Calculated properties

Compound & Symmetry & System & Theory & Remark & Electron work function [eV] & experiment \\
\hline
(101)-oriented tetragonal Nb4 Ni1 P1 surface & P4/mcc & 7.7-Å-thick slab & HSE06 & - & 4.10 & - \\
PdAgS4 & P2/c & (010) surface, 11.6 Å film & PBEsol & - & 5.16 & - \\
Co2WSi2 & I4/mmm & (100) surface, 5.3 Å film & PBEsol & - & 4.87 & - \\
Ru3CoNiAl5 & P4mm & (110) surface, 4.2 Å film & PBEsol & - & 4.77 & - \\
SrNbO3 & I4/mcm & (100) surface, 8.5 Å film & PBEsol & - & 2.83 & - \\
SrNi4In2 & I4/mcm & (101) surface, 8.3 Å film & mBEEF & - & 3.52 & - \\
(100)-oriented tetragonal Ge2 Pd1 Y2 surface & P4/mbm & 6.8-Å-thick slab & r2SCAN+SOC & - & 3.46 & - \\
(001)-oriented monoclinic As2 Mg1 Pd7 Sb2 surface & C2/m & 15.0-Å-thick slab & HSE06 & - & 4.75 & - \\
(10-10)-oriented trigonal Ag5 Cu4 surface & P-3m1 & 9.6-Å-thick slab & r2SCAN & - & 4.30 & - \\
(100)-oriented monoclinic Ni7 Si3 surface & C2/m & 6.0-Å-thick slab & PBEsol & - & 4.82 & - \\
(100)-oriented tetragonal Ag1 In2 Sn1 Sr1 surface & I4mm & 6.9-Å-thick slab & BEEF-vdW & - & 3.93 & - \\
(100)-oriented tetragonal Al1 Cu1 Fe1 surface & P4/nmm & 7.3-Å-thick slab & PBEsol & - & 4.09 & - \\
(11-20)-oriented rhombohedral P2 Y1 Zr1 surface & R-3m & 13.3-Å-thick slab & LDA & - & 3.90 & - \\
ZrNi2In5 & I4/mmm & (100) surface, 6.5 Å film & PBEsol & - & 4.30 & - \\
Sc5AsTe5 & C2/m & (100) surface, 6.0 Å film & SOGGA & - & 3.99 & - \\
(11-20)-oriented rhombohedral Cr4 V3 surface & R3m & 8.1-Å-thick slab & PBEsol & - & 4.82 & - \\
(001)-oriented scheelite-type SmVO$_4$ surface & - & 11.3-Å-thick slab & PBEsol & - & 6.39 & - \\
(100)-oriented tetragonal Al1 Au2 La1 Zn1 surface & I-4m2 & 6.3-Å-thick slab & r2SCAN & - & 3.81 & - \\
L12 TiPt3 & Pm-3m & (311) surface, 7.1 Å film & PBEsol & - & 4.99 & TiPt3 (Pm-3m): work function = 5.02 eV (single crystal, (111) face, ultraviolet photoelectron spectroscopy) \\
RuWO5 & Pmma & (100) surface, 7.7 Å film & rev-vdW-DF2 & - & 4.85 & - \\
(010)-oriented monoclinic S2 Si1 Te3 Y6 surface & C2/m & 12.2-Å-thick slab & r2SCAN+SOC & - & 2.70 & - \\
(101)-oriented tetragonal Mn2 Pd3 surface & I4/mmm & 9.0-Å-thick slab & PBEsol & not the ground state & 4.23 & - \\
(101)-oriented tetragonal Ag4 Pd1 Zn5 surface & P4/mmm & 6.0-Å-thick slab & HSE06 & - & 4.01 & - \\
(100)-oriented tetragonal B1 Nb1 V1 surface & I4/mmm & 4.9-Å-thick slab & optB88-vdW & - & 3.78 & - \\
(100)-oriented tetragonal Bi1 Sc1 Zr1 surface & P4/nmm & 10.6-Å-thick slab & HSE06 & - & 3.75 & - \\
(001)-oriented monoclinic Hf2 N7 Nb3 Zr2 surface & C2/m & 14.0-Å-thick slab & optB88-vdW & - & 2.58 & - \\
Ag2CuAl2 & Imm2 & (010) surface, 5.6 Å film & LDA & - & 4.47 & - \\
(010)-oriented orthorhombic Co3 Ge3 Ti2 W1 surface & Amm2 & 15.7-Å-thick slab & PBEsol & - & 4.04 & - \\
(10-10)-oriented hcp Ba surface & P6$_3$/mmc & 15.0-Å-thick slab & LDA & - & 2.64 & Ba (Im-3m): work function = 2.48 eV (polycrystal, photoelectric) \\
(010)-oriented monoclinic C6 Nb1 Sc3 Ta2 surface & C2/m & 4.8-Å-thick slab & r2SCAN & - & 3.91 & - \\
(001)-oriented monoclinic Co5 Ir2 surface & C2/m & 16.8-Å-thick slab & r2SCAN & - & 4.68 & - \\
WAl & - & (001) film, about 12 Å thick ({100} on the underlying cubic axes), with Si for the outermost Al & PBEsol & - & 4.37 & - \\